| compound | space group | system | theory | remark | highest-frequency Γ mode without LO–TO splitting [cm⁻¹] | experimental value |
|---|---|---|---|---|---|---|
| cubic barium zirconium oxide | - | at 6 GPa | rigid-ion Morse (force field) | without LO-TO splitting | 877 | BaZrO3 (cubic perovskite, Pm-3m) at ambient pressure: highest zone-centre phonon 516 cm⁻¹ (single crystal, infrared reflectivity with Kramers-Kronig analysis) |
| tetragonal InPdPrO4 | I4mm | - | MACE-MPA-0 (machine-learned potential) | without LO-TO splitting | 598 | - |
| cubic AlF3 (aluminium trifluoride) | Pm-3m | +0.75% biaxial strain in the (111) plane | PBEsol | without LO-TO splitting | 650 | - |
| CsLaZr2O6 | Amm2 | - | PBE | without LO-TO splitting | 689 | - |
| ZnO (zinc monoxide) | - | +2.4% uniaxial strain along [0001] | PBEsol | without LO-TO splitting | 529 | unstrained ZnO (P63mc): highest zone-centre phonon 551.7 cm⁻¹ (single crystal, 10 K, inelastic neutron scattering) |
| NbSe2 (niobium(IV) selenide) | - | two-dimensional (2D) nanosheet | GFN1-xTB (tight binding) | without LO-TO splitting | 266 | - |
| PbSi2N4 | Pm | - | PET-MAD-S 1.6 (machine-learned potential) | without LO-TO splitting | 1011 | - |
| tetragonal InAlN2 | P-4m2 | on the lattice of ScInN2 | revPBE | without LO-TO splitting | 482 | - |